DFT results

| Compound | Space group | Case | experiment | Functional | Remark | Volume [Å³ per atom] |
|---|---|---|---|---|---|---|
| intermetallic NiCu4 | I4/m | biaxial ε_∥ = -1.2%, (001) plane | - | GGA-PBEsol | - | 11.0 |
| C4Si3Ti | P3m1 | at a pressure of 5 GPa | - | GFN1-xTB (tight binding) | - | 11.0 |
| LaAlO3 | Imma | - | LaAlO3 (Pm-3m): volume = 11.11 Å³/atom (diffraction) | PET-OMat-S (machine-learned potential) | - | 11.1 |
| intermetallic Nb2RuCo | P4/mmm | - | - | HISS | - | 14.7 |
| AsIn3N2 | P3m1 | - | - | GGA-PBEsol | - | 19.1 |
| barium zinc oxide (Ba3ZnO) | Pm-3m | - | - | GGA-PBEsol | - | 31.0 |
| rubidium magnesium antimonide (RbMg4Sb3) | R-3m | - | - | GGA-PBEsol | - | 30.9 |
| Hg4Se2SnTe3 | R3m | - | - | GGA-PBEsol | - | 25.9 |
| ClHIn | I4/mmm | - | - | GGA-PBEsol | doubtful: two programs disagree under PBEsol | 25.1 |
| magnesium gold gallium sulfide (Mg2AuGaS4) | I-42m | - | - | r²SCAN | - | 21.9 |
| kesterite Cu2GeTe4Zn | - | - | - | TPSSh | - | 27.1 |
| L12 MnNi3 | Pm-3m | -2% uniaxial strain along [110] | unstrained MnNi3 (Pm-3m): volume = 11.60 Å³/atom (diffraction) | HSE12s | doubtful | 13.3 |